DFT results

Task: estimate the PBEsol result for LaNiZnAl (R3m, No. 160).
Answer: phonon-limited resistivity at 300 K 61 μΩ cm

Q: What does HSE03 give for LaIr2B2N (I4/mmm)?
A: The bulk modulus is 246 GPa.

Task: estimate the PET-OMat-S (machine-learned potential) result for Rh2PtCoAl4 (R-3m).
Answer: lowest optical phonon at the zone centre (negative if imaginary) 113.7 cm⁻¹

Task: estimate the HSE06 result for Mn₃Co (Pm-3m, No. 221) (lattice parameters set to Mn₃Ir values).
Answer: net magnetic moment 3.6 μB/atom

Q: What does HSE06 give for BaCuSn (P-6m2, No. 187) (lattice parameters set to BaAuSn values)?
A: The density of states within about 0.2 eV of the Fermi level is 0.418 states/eV per atom and the mean Fermi velocity is 5.418 10⁵ m/s.

Q: What does HSE06 give for WC-type niobium nitride (P-6m2, No. 187) (uniaxially strained by -3% along [11-20], zero transverse strain)?
A: The lowest optical phonon at the zone centre (negative if imaginary) is 559.3 cm⁻¹.

Q: What does PET-OMat-S (machine-learned potential) give for ordered MgS₀.₈Se₀.₂ (C2/m, No. 12) (remark: without LO-TO splitting)?
A: The highest zone-center phonon frequency is 307 cm-1.

Q: What does PBEsol+DMFT give for PdCo₈ (I4/mmm, No. 139)?
A: The largest lasting moment of a d shell in the paramagnet is 0.995 μB, the largest instantaneous moment of a d shell is 1.689 μB and the mass enhancement of the quasiparticles is 2.688.

Task: estimate the optB88-vdW result for ordered PtS₁.₅Te₀.₅ (P3m1, No. 156) (+3% biaxial strain parallel to (0001)).
Answer: density of states within about 0.2 eV of the Fermi level 0.293 states/eV per atom, energy relative to the unstrained cell 16.50 meV/atom and mean in-plane stress, positive in tension 4.366 GPa

Task: estimate the LDA result for BaPd₄O₈ (R-3m, No. 166) (lattice parameters set to BaNi₄O₈ values) (remark: doubtful: a missing or small moment may come from starting with too little spin, or none).
Answer: density of states within about 0.4 eV of the Fermi level 0.592 states/eV per atom

Task: estimate the LDA+U result for Lu₂VAsO₈ (I-4m2, No. 119) (remark: doubtful).
Answer: hole mass (harmonic mean over directions) 6.515 m_e

Q: What does HSE06 give for stannite ZnAg₂SnTe₄?
A: The formation energy is -0.3 eV/atom.

Measurements on HfGeO4 (I41/a) find a bulk modulus of 242 GPa (high-pressure angle-dispersive powder X-ray diffraction).
Q: What does PBEsol give for HfGeO₄ (hafnium germanate) (Pmmm, No. 47)?
A: The bulk modulus is 215 GPa.

Q: What does HISS give for Li3CeBi2 (P-3m1) (+1.5% biaxial strain in the (10-10) plane)?
A: The largest spin moment on one atom is 1.008 μB, the energy relative to the unstrained cell is 2.902 meV/atom and the mean in-plane stress, positive in tension is 1.267 GPa.

Q: What does r²SCAN give for Zn₂SnSiO₆ (R3, No. 146)?
A: The lowest optical phonon at the zone centre (negative if imaginary) is 120.3 cm⁻¹.

Q: What does SevenNet-l3i5+D3(BJ) (machine-learned potential) give for CdGa₂HfO₆ (P-3m1, No. 164) (remark: without LO-TO splitting)?
A: The highest zone-center phonon frequency is 740 cm-1.